First-principles data

LAK run on Sr3In2O6 in I4/mmm finished: computed band gap = 1.68 eV
TPSS run on CrGeO4 in P-421m finished: density of states within about 0.4 eV of the Fermi level = 0.179 states/eV per atom, spin polarisation near the Fermi level = 99.71 %, largest spin moment on one atom = 2.040 μB
DFT (PBEsol) run on Fe1 Ni4 Pd3 in I4/mmm finished: transverse speed of sound in a polycrystal = 2.973 km/s, elastic Debye temperature = 430.0 K
DFT (PBEsol) run on Cr1 O2 S3 Sb2 in I4/mmm, antiferromagnetic order between adjacent (101) planes finished: density = 5.638 g/cm³, mean distance to the nearest neighbour = 2.281 Å
r²SCAN+D3(BJ) run on C6H12N3OP in R3m finished: volume = 7.7 Å³/atom; vs measured: volume 7.89 Å³/atom (diffraction)
r²SCAN+D3(BJ) run on Mo3 Se8 Ta1 in P-6m2, (0001) in-plane biaxial strain of -0.8% finished: lattice constant a = 3.316 Å, lattice constant c = 25.98 Å, density = 7.388 g/cm³, mean distance to the nearest neighbour = 2.537 Å, shortest distance from Ta to its first shell of neighbours = 2.563 Å, longest distance from Ta to its first shell of neighbours = 2.563 Å
r2SCAN meta-GGA run on H6 Pb1 Sr1 in R-3 finished: elastic constant C33 = 111.5 GPa, elastic constant C44 = 11.01 GPa, Poisson's ratio (Hill average) = 0.237, longitudinal speed of sound in a polycrystal = 3.303 km/s, transverse speed of sound in a polycrystal = 1.938 km/s, elastic Debye temperature = 280.3 K
rev-vdW-DF2 run on orthorhombic GeS, [010], [001] shear strain component = +5.4% finished: onset of strong absorption (10 per μm) = 1.787 eV, reflectance at 589 nm = 44.83 %, refractive index at 589 nm = 4.813, refractive index at 193 nm = 1.167, extinction coefficient at 193 nm = 2.530; vs measured: unstrained GeS (Pnma): refractive index 3.267 (at 589 nm)
r2SCAN meta-GGA run on Co2 In1 Sr2 in Immm, antiferromagnetic order between adjacent (001) planes finished: net magnetic moment = 0.00 μB/atom
r2SCAN meta-GGA run on Ir2CoPdSi2 in P3m1, -2% biaxial strain in the (0001) plane finished: net magnetic moment = 0.20 μB/atom
DFT-LDA run on Ga4 Hf1 Ti2 in Immm, P = 4 GPa finished: density of states within about 0.2 eV of the Fermi level = 0.462 states/eV per atom
DFT (PBEsol) run on L12 Ni3Fe in Pm-3m, (111) in-plane biaxial strain of +3% finished: density of states within about 0.2 eV of the Fermi level = 0.744 states/eV per atom, mean Fermi velocity = 3.110 10⁵ m/s, spin polarisation near the Fermi level = -59.44 %, largest spin moment on one atom = 2.880 μB, energy relative to the unstrained cell = 25.36 meV/atom, mean in-plane stress, positive in tension = 11.87 GPa; vs measured: unstrained Ni3Fe (Cu3Au type (L1_2), Pm-3m): ordered moment 2.97 μB (for Fe, 298 K, neutron diffraction and magnetization)
DFT-LDA run on Al1 As2 In2 Sb1 in P-3m1, (0001) in-plane biaxial strain of -1.5% finished: density of states within about 0.2 eV of the Fermi level = 0.460 states/eV per atom
DD-PBE0 run on Al1 In3 N5 Y1 in Imm2, fixed ScIn3AlN5 cell finished: computed smallest direct gap = 1.588 eV
DFT (PBEsol) run on half-Heusler ZrPdPb finished: bulk modulus = 122 GPa
HSE03 run on P1 Te1 U1 in I4/mmm finished: net magnetic moment = 0.68 μB/atom; vs measured: saturation moment per atom 0.4567 μB (5 K, spontaneous moment from easy-axis magnetisation)